1. hexagonal La2O3 in P-3m1, -2.4% uniaxial strain along [0001]: PET-MAD-S 1.6 (machine-learned potential) volume 16.1 Å3/atom; vs measured: unstrained La2O3 (Ia-3): volume 18.62 Å³/atom (diffraction)
2. trigonal Li<sub>2</sub>ZrN<sub>2</sub> (lithium zirconium nitride) in P-3m1, biaxially strained by -0.8% in the (0001) plane: GW (G0W0@PBEsol) theoretical band gap E<sub>g</sub> 2.57 eV
3. β-strontium carbodiimide, +1.6% biaxial (0001) strain at constant perpendicular cell length: PET-OMAD-S (machine-learned potential) strain energy E<sub>s</sub> 2.977 meV/atom, ⟨σ<sub>∥</sub>⟩ (tension positive) 1.712 GPa
4. fcc La in Fm-3m: r2SCAN volume 37.2 Å3/atom; vs measured: volume 37.13 Å³/atom (diffraction)
5. trigonal Al<sub>3</sub>NiCu in P3m1: PBEsol volume 13.9 Å3/atom
6. wurtzite zinc telluride, biaxially strained by -3.6% in the (0001) plane: PBEsol (remark: without LO-TO splitting) highest-frequency Γ mode without LO–TO splitting 198 cm^-1; vs measured: unstrained ZnTe (zinc blende, F-43m): highest zone-centre phonon 177 cm⁻¹ (single crystal, 300 K, off-resonance Raman)
7. B11 AgZr: PBEsol ρ<sub>0λ</sub> within the basal plane 11.48 10⁻¹⁶ Ω m², c-axis resistivity scaling figure of merit (ρ<sub>0λ</sub>) 15.12 10⁻¹⁶ Ω m²
8. hexagonal niobium diboride, at p = 6 GPa: PET-OMAD-S (machine-learned potential) incompressibility 260 GPa
9. zinc-blende boron monophosphide in F-43m, biaxially strained by -1.5% in the (001) plane: PBE theoretical band gap E<sub>g</sub> 1.02 eV; vs measured: unstrained BP (F-43m): band gap 2.1 eV (indirect)
10. CSi2 in P3m1: PBEsol volume 12.7 Å3/atom
11. tetragonal AlRu<sub>2</sub>Ti in P4/mmm: r2SCAN volume 13.8 Å3/atom
12. trigonal GaScN<sub>2</sub> in P3m1, biaxially strained by -3% in the (0001) plane: PBEsol elastic stiffness coefficient c<sub>33</sub> 267.6 GPa, elastic stiffness coefficient c<sub>44</sub> 34.07 GPa, strain energy E<sub>s</sub> 18.83 meV/atom, ⟨σ<sub>∥</sub>⟩ (tension positive) -8.201 GPa, isotropic Poisson ratio (VRH) 0.363, polycrystalline longitudinal sound velocity 7.281 km/s